Computed values

Within r²SCAN+rVV10, ReTe₂Cl₁₂ in P-1 (uniaxially strained by -1.2% along [001]) is found to have a volume per atom of 26.6 Å^3/atom. Experiment gives unstrained ReTe2Cl12 (R-3) a volume of 28.20 Å³/atom (diffraction).
Within vdW-DF-cx, Nb₃B₄ in Immm (+3% shear deformation between [010] and [100]) is found to have a DOS within ~0.2 eV of E_F of 0.296 states/eV per atom.
SrGeF in R-3m (+4.5% shear deformation between [1-100] and [11-20]) was studied in DFT-PBEsol, where its calculated band gap equals 0.48 eV.
MgCdHg₂Te₄ in I-42m was studied in DFT-PBEsol (remark: doubtful: the gap is so narrow that the bands may be inverted), where its CBM effective mass equals 0.03 m0.